Calculated properties

DFT-LDA run on high quartz (silicon dioxide), -0.75% axial strain in the [0001] direction finished: atomic volume = 13.5 Å³ per atom; vs experiment: unstrained SiO2 (P6222): volume 13.23 Å³/atom (diffraction)